DFT results

With WC, we obtain for BaCa3Zn2N2Sb2 in Pm a volume of 23.1 Å³/atom.
With GW (G0W0@r²SCAN), we obtain for a (010)-oriented surface of lead(IV) sulfide in Pnnm (10.5 Å slab) a calculated smallest direct gap of 1.674 eV.
With HISS, we obtain for a bismuth substitutional on zirconium in cubic magnesium hexafluorozirconate (1 out of 4) a calculated widest gap near the Fermi level of 5.054 eV, a calculated gap between filled and empty levels of 1.992 eV, a net spin moment of the cell of 1 μB and a largest spin moment on one atom of 0.241 μB.
With PBEsol, we obtain for P substituting for O (next to 1 Ni and 2 W) in NiWO4 in P2/c (1 in 16) (remark: not the ground state) a net spin moment of the cell of 5.022 μB and a largest spin moment on one atom of 1.309 μB.
With HSEsol+SOC, we obtain for a sheet of W4MoS7Se3 in Cm (1 layer) (remark: doubtful) an electron affinity of 3.88 eV.
With r2SCAN, we obtain for Ga3Co4Hf in P4/mmm a volume of 12.4 Å³/atom.
With HSE06, we obtain for a (010)-oriented surface of Cu2BaP4 in Fddd (5.0 Å slab) a calculated smallest direct gap of 0.660 eV.
Calculations on ZnSi2O5 in Cmcm with PBEsol yield an elastic Debye temperature of 646.7 K.
With PBEsol, we obtain for a (0001)-oriented surface of Zr4Hf2Sc in R-3m (17.9 Å slab) a density of states within about 0.2 eV of the Fermi level of 1.195 states/eV per atom.
With rev-vdW-DF2, we obtain for a germanium substitutional on carbon in alpha-tantalum hemicarbide in P-3m1 (1 out of 9) a density of states within about 0.4 eV of the Fermi level of 0.347 states/eV per atom.
With HISS, we obtain for a (100)-oriented surface of orthorhombic silver indium selenide (3.7 Å slab) a calculated band gap of 3.26 eV. Experimentally, bulk AgInSe2 (I-42d) has a band gap of 1.2 eV (powder, optical band gap).
Calculations on a sheet of Pt3SeS5 in Cm (1 layer) with rev-vdW-DF2 (remark: doubtful: it includes the strain energy of another functional's geometry) yield a formation energy of -0.39 eV/atom.
With MS-PBEl, we obtain for WYN3 in C2/m an electron effective mass of 0.42 m_e.
With HSEsol, we obtain for the (10-10) surface of MgZn2F6 in P-31m (4.4 Å film) an ionization potential of 9.22 eV.
With HSE06, we obtain for Rh substituting for Cu (site 1 of 2) in kesterite Cu2ZnGeS4 in I-4 (1 in 10) a substitution energy of 1.35 eV.
With r2SCAN, we obtain for Ba2AgZn4Ge3 in P-4m2 a lattice constant a of 4.537 Å and a lattice constant c of 10.59 Å.
Calculations on LaCa6Te8 in I4/mmm with HSE06 yield a density of states within about 0.4 eV of the Fermi level of 0.348 states/eV per atom.
Calculations on Ti2Hf3Se10 in C2/m with HSE06+D3 yield a calculated smallest direct gap of 0.766 eV.
With PBEsol, we obtain for a (110)-oriented surface of Pd4RuSc5 in P4/mmm (4.6 Å slab) a density of states within about 0.2 eV of the Fermi level of 0.710 states/eV per atom.
With HISS+SOC, we obtain for CsRbHg3Sn2S8 in P1 a calculated band gap of 3.24 eV.
With PET-OMat-S (machine-learned potential), we obtain for Ga5InFe2Sc8 in I4/mmm a formation energy of -0.47 eV/atom.
With revTPSS, we obtain for scotlandite (lead sulfite) a calculated band gap of 3.42 eV.
Calculations on FeVSc2O6 in P21/c with r2SCAN yield a formation energy of -2.95 eV/atom.
With SOGGA, we obtain for Sn5SiN8 in R-3m a calculated band gap of 0.47 eV.